Crystal & Space group & Case & Method & Remark & Cell volume per atom [Å^3/atom] & measured \\
\hline
NbPtS₂Se₂ & Pm & under 3 GPa & GFN1-xTB (tight binding) & doubtful: it relaxed to a cell whose proportions differ from the given one's by over 8% & 16.2 & - \\
Fe₅CoRh₂ & I4/mmm & (001) plane strained biaxially by -0.75% & DFT-HSE06 & - & 12.7 & - \\
La4AsTe3 & Cmmm & - & DFT-PBEsol & - & 31.6 & - \\
MnIn₂SnO₆ & R3 & (101̄0) plane strained biaxially by +3% & DFT-PBEsol & - & 12.7 & - \\
IrPdSi & P4/nmm & - & DFT-PBEsol & - & 14.0 & - \\
WTi₂O₆ & P3̄1m & - & DFT-PBEsol & - & 10.4 & - \\
LaFeSe₃ & Pnma & ferromagnetic & DFT-PBEsol & - & 21.4 & - \\
SiH2Br2 & C2/c & at 2 GPa & HSE06+D3 & - & 19.6 & - \\
HfInSe₂ & R3̄m & - & DFT-r2SCAN & - & 27.7 & - \\
BeCdHgSe3 & P3m1 & -0.5% biaxial strain in the (0001) plane & DFT-r2SCAN & - & 24.9 & - \\
ordered Sr₀.₂₅Ca₀.₇₅S & Cmmm & - & BEEF-vdW & - & 24.9 & - \\
niobium tin carbide MAX phase & P6₃/mmc & - & DFT-PBEsol & - & 15.5 & - \\
ordered Cd₀.₂₅Zn₀.₇₅Te & I4̄2m & - & DFT (LDA) & - & 28.0 & - \\
GaAl2Bi3 & P3m1 & - & DFT (LDA) & - & 30.9 & - \\
HgZn₄S₂Te₃ & R3m & (0001) plane strained biaxially by -0.5% & Stillinger-Weber (force field) & - & 25.6 & - \\
Mg₂InSbO₆ & R3 & -2% [0001] uniaxial strain & PET-OMAD-S (machine-learned potential) & - & 11.2 & - \\
wurtz-stannite MgCu₂SiS₄ & - & (100) plane strained biaxially by +0.75% & DFT-HSE06 & - & 19.1 & unstrained MgCu2SiS4 (Pmn21): volume 18.83 Å³/atom (293 K, diffraction) \\
MoPt2S6 & C2/m & - & rev-vdW-DF2 & - & 18.6 & - \\
V₅Rh₆Ni & Immm & -1% [100] uniaxial strain & DFT-HSE06 & - & 13.0 & - \\
CaGeAs₂ & I4̄2d & - & DFT-r2SCAN & - & 25.7 & - \\
ZrRu₃N₄ & Cmmm & under 12 GPa & DFT-r2SCAN & - & 9.9 & - \\
Ti₂Fe₃Co₂ & Cm & - & DFT-r2SCAN & doubtful & 12.7 & - \\
MoRh₆Ga & P4/mmm & - & SevenNet-0 (machine-learned potential) & - & 14.5 & - \\
NbFe₂Au₈ & C2/m & - & PET-OMat-S (machine-learned potential) & - & 17.0 & - \\